| crystal | symmetry | case | experimental value | method | volume [Å³/atom] |
|---|---|---|---|---|---|
| triclinic P2Se2S | P1, no. 1 | - | - | r2SCAN+D4 | 25 |
| rhombohedral MgCa2Li6O6 | R-3, no. 148 | - | - | DFT (r2SCAN) | 10 |
| tetragonal TlLiC4O4 | I-4, no. 82 | - | - | DFT (r2SCAN) | 14 |
| rhombohedral Be4VC3 | R-3m, no. 166 | - | - | DFT (r2SCAN) | 7 |
| monoclinic Au2SbP2 | C2/m, no. 12 | - | - | DFT (r2SCAN) | 22 |
| trigonal Cd3CuCsS4 | P3m1, no. 156 | - | - | r2SCAN+rVV10 | 25 |
| cubic Zn2PtTi | Fm-3m, no. 225 | - | - | r2SCAN+rVV10 | 14 |
| orthorhombic SnK2O2 | Pbcn, no. 60 | - | - | DFT (r2SCAN) | 22 |
| triclinic K2NbO4H | P1, no. 1 | - | - | DFT (r2SCAN) | 14 |
| ZnCl2 | I-42d | no spin | ZnCl2 (P21/c): volume = 25.10 Å³/atom (diffraction) | DFT (r2SCAN) | 26 |
| trigonal Na2SbAsF12 | P-3, no. 147 | - | - | DFT (r2SCAN) | 14 |
| monoclinic ZnCsSb2 | P2_1/c, no. 14 | - | - | DFT (r2SCAN) | 38 |
| hexagonal Os4Ru2B7H | P6_3/mmc, no. 194 | - | - | DFT-PBEsol | 9 |
| orthorhombic IrI3 | Cmcm, no. 63 | no spin | - | r2SCAN+rVV10 | 32 |
| orthorhombic CaGeAs | Cmcm, no. 63 | - | - | DFT (r2SCAN) | 26 |
| trigonal Ge2Sb2Se3S2 | P-3m1, no. 164 | - | - | optB86b-vdW | 24 |
| Ca2RhH5 | I4mm | - | - | DFT (r2SCAN) | 12 |
| rhombohedral SnCd6Ta2C | R-3m, no. 166 | - | - | DFT-PBEsol | 19 |
| monoclinic HfAgTlTe3 | P2_1/m, no. 11 | - | - | DFT (r2SCAN) | 31 |
| La2H3 | R-3m | - | - | r2SCAN+rVV10 | 17 |
| Cs2NaGaI6 | I4/m | - | - | r2SCAN+rVV10 | 40 |
| orthorhombic MoV4O13 | Pmm2, no. 25 | - | - | DFT (r2SCAN) | 13 |
| antiperovskite Na3HSe | - | - | - | r2SCAN+rVV10 | 18 |
| orthorhombic PtCa2Sr | Cmcm, no. 63 | - | - | DFT (r2SCAN) | 33 |
| rhombohedral Ga3As2SCl | R3m, no. 160 | - | - | vdW-DF3-opt2 | 24 |
| orthorhombic Rh2BaGe4S6 | Pbca, no. 61 | - | volume = 19.70 Å³/atom (293 K, diffraction) | DFT (r2SCAN) | 20 |
| RhIrB2 | P-6m2 | - | - | DFT (r2SCAN) | 10 |
| monoclinic Cu4YLiTe4 | P2/m, no. 10 | - | - | r2SCAN+rVV10 | 22 |
| Y7Sc3Ge6 | P-62m | - | - | DFT-PBE | 24 |
| LaCuPO | P4/nmm | - | - | DFT (r2SCAN) | 17 |
| cubic Co3Ta3Sb4 | I-43d, no. 220 | - | - | DFT (r2SCAN) | 17 |
| AlTi2N3 | I4/mmm | - | - | DFT (r2SCAN) | 9 |